Relaxed structures from a DFT study of BP (F-43m) with Ge on 1.56% of the B sites (6.7×10²⁰ cm⁻³); periodic array of neutral dopants, at the undoped r2SCAN lattice

They can include metastable forms, forms that only their symmetry keeps from distorting, and reference structures, such as a clean host or a free molecule. Many lattices were held, and may come from another functional.

A doped cell (63 B, 1 Ge and 64 P atoms), relaxed in r2SCAN on the undoped crystal's lattice:
128
Lattice="0 9.0723 9.0723 9.0723 0 9.0723 9.0723 9.0723 0" pbc="T T T"
Ge 0 0 0
P 3.422 3.422 1.135
P 5.651 5.651 1.135
P 1.273 1.273 1.273
P 7.799 7.799 1.273
P 3.422 1.135 3.422
P 1.135 3.422 3.422
P 5.671 3.402 3.402
P 3.402 5.671 3.402
P 7.937 5.651 3.422
P 5.651 7.937 3.422
P 10.206 7.939 3.411
P 7.939 10.206 3.411
B 4.536 4.536 4.536
B 6.804 6.804 4.541
B 11.342 6.803 4.538
B 9.072 9.072 4.543
B 6.803 11.342 4.538
B 11.34 11.34 4.541
P 5.651 1.135 5.651
P 3.402 3.402 5.671
P 7.937 3.422 5.651
P 1.135 5.651 5.651
P 5.671 5.671 5.671
P 10.206 5.671 5.671
P 3.422 7.937 5.651
P 7.938 7.938 5.674
P 12.473 7.938 5.671
P 5.671 10.206 5.671
P 10.207 10.207 5.674
P 7.938 12.473 5.671
B 6.804 4.541 6.804
B 11.342 4.538 6.803
B 4.541 6.804 6.804
B 9.073 6.805 6.805
B 13.606 6.803 6.803
B 6.805 9.073 6.805
B 11.34 9.072 6.805
B 4.538 11.342 6.803
B 9.072 11.34 6.805
B 13.604 11.34 6.804
B 6.803 13.606 6.803
B 11.34 13.604 6.804
P 7.799 1.273 7.799
P 1.273 7.799 7.799
P 5.651 3.422 7.937
P 10.206 3.411 7.939
P 3.422 5.651 7.937
P 7.938 5.674 7.938
P 12.473 5.671 7.938
P 5.674 7.938 7.938
P 10.206 7.938 7.938
P 14.733 7.939 7.939
P 3.411 10.206 7.939
P 7.938 10.206 7.938
P 12.471 10.207 7.938
P 5.671 12.473 7.938
P 10.207 12.471 7.938
P 7.939 14.733 7.939
B 9.072 4.543 9.072
B 6.805 6.805 9.073
B 11.34 6.805 9.072
B 4.543 9.072 9.072
B 9.072 9.072 9.072
B 13.602 9.072 9.072
B 6.805 11.34 9.072
B 11.34 11.34 9.073
B 15.839 11.378 9.076
B 9.072 13.602 9.072
B 13.609 13.609 9.076
B 11.378 15.839 9.076
P 7.939 3.411 10.206
P 5.671 5.671 10.206
P 10.207 5.674 10.207
P 3.411 7.939 10.206
P 7.938 7.938 10.206
P 12.471 7.938 10.207
P 5.674 10.207 10.207
P 10.206 10.206 10.206
P 14.733 10.206 10.206
P 7.938 12.471 10.207
P 12.473 12.473 10.206
P 10.206 14.733 10.206
B 6.803 4.538 11.342
B 11.34 4.541 11.34
B 4.538 6.803 11.342
B 9.072 6.805 11.34
B 13.604 6.804 11.34
B 6.805 9.072 11.34
B 11.34 9.073 11.34
B 4.541 11.34 11.34
B 9.073 11.34 11.34
B 13.606 11.342 11.342
B 6.804 13.604 11.34
B 11.342 13.606 11.342
B 15.839 9.076 11.378
B 18.141 11.378 11.378
B 9.076 15.839 11.378
B 11.378 18.141 11.378
P 7.938 5.671 12.473
P 5.671 7.938 12.473
P 10.207 7.938 12.471
P 7.938 10.207 12.471
P 12.473 10.206 12.473
P 10.206 12.473 12.473
P 14.743 12.474 12.474
P 12.474 14.743 12.474
B 6.803 6.803 13.606
B 11.34 6.804 13.604
B 9.072 9.072 13.602
B 13.609 9.076 13.609
B 6.804 11.34 13.604
B 11.342 11.342 13.606
B 9.076 13.609 13.609
B 13.609 13.609 13.609
B 18.141 13.609 13.609
B 13.609 18.141 13.609
P 7.939 7.939 14.733
P 10.206 10.206 14.733
P 12.474 12.474 14.743
P 14.743 14.743 14.743
B 11.378 9.076 15.839
B 9.076 11.378 15.839
B 18.141 15.839 15.839
B 15.839 18.141 15.839
B 11.378 11.378 18.141
B 13.609 13.609 18.141
B 15.839 15.839 18.141
